Simulation summary

* TiVC2 (Pmmn): r2SCAN meta-GGA V/N 9.5 Å³ per atom
* GeSbTe (P3m1): r2SCAN+rVV10 V/N 28.7 Å³ per atom
* Ca₂O₂F₂ (C2/c): r2SCAN+rVV10 total magnetic moment per atom 0.00 μB/atom
* Ti₃La₄O₁₂ (R32): r2SCANh ΔEf -3.68 eV atom⁻¹
* VMgSiO₄ (Imma): r2SCAN+U ΔEf -2.85 eV atom⁻¹
* Ta5W4B2 (Cmmm): r2SCAN meta-GGA D_calc 17.00 g/cm³, formation energy ΔEcp relative to the most competing phases 18 meV atom⁻¹, cohesion energy 8.02 eV atom⁻¹, total density of states (TDOS) at EF 0.36 per eV per atom
* Rb7NbBi2Sb2 (P21), temperature: 300: r2SCAN+rVV10 maximum directional lattice thermal conductivity at room temperature from the Boltzmann transport equation with r2SCAN 0.29 W m⁻¹ K⁻¹, average LTC at room temperature excluding isotope scattering, from r2SCAN Boltzmann transport calculations 0.28 W m⁻¹ K⁻¹, four-phonon scattering fraction for heat-carrying modes at room temperature from the Boltzmann transport equation with r2SCAN 10.1 %, Λ at κ_cum/κL = 0.5 (r2SCAN phonon BTE, 300 K) 13.8 nm, r2SCAN-BTE κl ∥ a at room temperature 0.27 W m⁻¹ K⁻¹, lattice thermal conductivity along the b axis at room temperature (BTE, r2SCAN) 0.29 W m⁻¹ K⁻¹
* ZnCo₇B₄ (Amm2): r2SCAN meta-GGA formation energy ΔEcp relative to the most competing phases 70 meV atom⁻¹, total density of states (TDOS) at EF 0.47 per eV per atom
* WBO₄ (Amm2): r2SCAN+U ΔEf -2.21 eV atom⁻¹
* ZrCu₂Te₃ (C2/m): HSE06 hybrid DFT calculated bandgap 0.29 eV
* Nb₂NaCO₂ (P6₃/mmc), spin-orbit: if heavy: linear response in r2SCAN electron-phonon coupling constant λ 0.74
* V₂PbO₆ (C2/m): r2SCANh ΔEf -2.29 eV atom⁻¹ [experimental value: V2PbO6 (Pnma): formation enthalpy = -1842 kJ/mol (room-temperature solution calorimetry)]
* Al₆Hf₅C₉ (R-3m): r2SCAN meta-GGA ΔEf -0.67 eV atom⁻¹
* SnZnAg₂S₄ (Pc): r2SCAN+rVV10 ΔEf -0.48 eV atom⁻¹
* Mg₂LaLi (F-43m): r2SCAN meta-GGA formation energy ΔEcp relative to the most competing phases 20 meV atom⁻¹, total density of states (TDOS) at EF 0.33 per eV per atom
* VCuRb₂O₄ (Pmn2₁): HSE06 hybrid DFT ω_max(Γ) in HSE06 without LO-TO splitting 921 cm⁻¹, band strength A of the most intense infrared absorption with the HSE06 hybrid functional 924 km/mol per formula unit, volume-normalized sum of all IR mode intensities calculated with HSE06 18.78 km/mol per Å³, HSE06 intensity of the strongest IR band as a share of the total IR intensity 26 %, ν (strongest IR line, HSE06) 870 cm⁻¹
* Sc₃S₄ (I4/mmm): G₀W₀@r2SCAN G0W0 electron lifetime at 2 eV 2.5 fs, G0W0 electron inelastic scattering length at 2 eV 0.6 nm, G0W0 electron inelastic scattering length at 5 eV 0.5 nm, hot-hole lifetime at 2 eV (G0W0) 17.3 fs, inelastic mean free path (IMFP) of 2 eV holes from G₀W₀ 4.1 nm
* RbPr2LuRe2O12 (C2/c): r2SCAN meta-GGA V/N 18.4 Å³ per atom
* Zr₇Al₃N₁₁ (P31m), wavelength: 555, thickness: 200: r2SCAN meta-GGA b* 24, CIELAB chroma C*ab 34, solar-weighted absorptance of a planar surface 52 %, luminous transmittance in daylight (200 nm film) 1 %, hyperbolic bandwidth 0.00 eV, polarization contrast in reflectance at 555 nm 19 points
* Sn₄TiS₆ (Cc): HSE06 hybrid DFT calculated bandgap 2.12 eV
* Y₂Ba₃O₆ (I4/mmm): DD-r2SCANH with spin-orbit coupling calculated bandgap 4.97 eV
* Ga₂Cd₂PdNi₃ (P4/mmm), spin-orbit: if heavy: r2SCAN meta-GGA ω_log (r2SCAN, with any SOC correction) 11.6 meV, λ⟨ω²⟩ (r2SCAN, with any SOC correction) 67 meV²
* Pt₂MnTiSi₂ (Pmn2₁): r2SCAN meta-GGA ΔEf -0.84 eV atom⁻¹
* Al₄ZnP₄S (P3m1): HSE06 hybrid DFT total magnetic moment per atom 0.00 μB/atom